Calculated properties

SCAN run on ordered GaTe₀.₅S₀.₅ (Fmmm) (remark: doubtful: the gap is so narrow that the bands may be crossed or inverted) finished: calculated smallest direct gap = 0.042 eV
r2SCAN run on arsenic trisulfide (As₂S₃), two-dimensional crystal finished: calculated smallest direct gap = 2.336 eV
HSEsol run on Cu₃TeS₃Cl (R3m), +0.5% biaxial strain in the (11-20) plane finished: calculated smallest direct gap = 1.926 eV
HSE06+D3(BJ) run on ordered In₀.₂₅Ga₀.₇₅Te₀.₂₅Se₀.₇₅ (P3m1) finished: calculated smallest direct gap = 0.575 eV
HSE06 run on ordered Sn₀.₁Si₀.₄Ge₀.₅ (I4̄m2) finished: calculated smallest direct gap = 0.834 eV
GLLB-SC run on Li₂CdSiSe₄ (I4̄), +2.4% biaxial strain in the (001) plane finished: calculated smallest direct gap = 4.206 eV
PBEsol run on In₂GeSiO₇ (Cm), -0.75% biaxial strain in the (001) plane finished: calculated smallest direct gap = 2.555 eV
revPBE+D3 run on antifluorite Li2Te (Fm-3m), -4.5% uniaxial strain along [001] finished: calculated smallest direct gap = 3.388 eV
WC run on lanthanum copper oxysulfide (LaCuOS) (P4/nmm), +2% biaxial strain in the (001) plane, other dimensions held finished: calculated smallest direct gap = 1.532 eV; vs experiment: unstrained LaCuOS (tetragonal, P4/nmm): optical gap 3.14 eV (direct)
HSE06 run on cubic perovskite lead titanate finished: calculated smallest direct gap = 2.764 eV
r2SCAN run on GeSi₂O₆ (C222), at 4 GPa finished: calculated smallest direct gap = 5.403 eV
HSE06@PBE run on Mg₂CdZn₃S₆ (P3m1) finished: calculated smallest direct gap = 2.874 eV
PBE run on HfSnS₄ (P3̄m1) finished: calculated smallest direct gap = 1.691 eV
LDA run on K2SeBr6 (Fm-3m), -1% uniaxial strain along [110] finished: calculated smallest direct gap = 1.617 eV
PBE run on B₂NP (R3m) finished: calculated smallest direct gap = 1.509 eV
PBE0 run on TiPtSi (F4̄3m) finished: calculated smallest direct gap = 3.341 eV
PBE run on ordered Hf₀.₂₅Zr₀.₇₅Se₂ (P1) finished: calculated smallest direct gap = 0.653 eV
r2SCAN run on Li₄ZrCO₆ (C2), at 16 GPa (remark: doubtful) finished: calculated smallest direct gap = 4.944 eV
HSE06@PBE run on In3GaO6 (R3) finished: calculated smallest direct gap = 2.752 eV
PBEsol run on KMgSb (P6₃mc) finished: calculated smallest direct gap = 0.576 eV
HSE06 run on LaYLu2O6 (R32) finished: calculated smallest direct gap = 5.496 eV
PBE run on ordered Sr₀.₅Ca₀.₅Zr₀.₅Ti₀.₅O₃ (F4̄3m) finished: calculated smallest direct gap = 2.448 eV
HSE06@PBE run on ordered Cd₀.₅Zn₀.₅S (P4̄m2), +0.5% biaxial strain in the (110) plane finished: calculated smallest direct gap = 2.302 eV
rev-vdW-DF2 run on orthorhombic GeS (Pnma), +2.4% biaxial strain in the (100) plane finished: calculated smallest direct gap = 1.474 eV; vs experiment: unstrained GeS (Pnma): smallest direct gap 1.6 eV (single crystal, room-temperature absorption)
r2SCAN run on MgSiAs₂O₈ (Amm2), +2% uniaxial strain along [010] finished: calculated smallest direct gap = 2.852 eV
PBE run on rhombohedral bismuth selenide (R3̄m) finished: calculated smallest direct gap = 0.158 eV; vs experiment: band gap 0.2 eV (trigonal layered, optical measurement)
PBE run on ordered W₀.₅Mo₀.₅O₃ (P4cc) finished: calculated smallest direct gap = 0.759 eV
PBEsol run on SnWO₅ (Pm), +0.5% biaxial strain in the (001) plane finished: calculated smallest direct gap = 0.871 eV
HSE06@PBE run on CaAl₂HfO₆ (Imm2), +2.4% uniaxial strain along [100], other dimensions held finished: calculated smallest direct gap = 6.012 eV
HSE06@PBE run on yttrium niobate (YNbO₄) (P2₁/c), -0.5% biaxial strain in the (100) plane finished: calculated smallest direct gap = 4.143 eV; vs experiment: unstrained YNbO4 (C2/c): optical gap 4.4 eV (luminescence excitation spectrum)
PBE0@PBE run on PbI2, sheet, +2% biaxial strain in its plane finished: calculated smallest direct gap = 4.267 eV
PBEsol run on ZrSnP₂Cl₂, two-dimensional crystal (remark: doubtful: the gap is so narrow that the bands may be crossed or inverted) finished: calculated smallest direct gap = 0.470 eV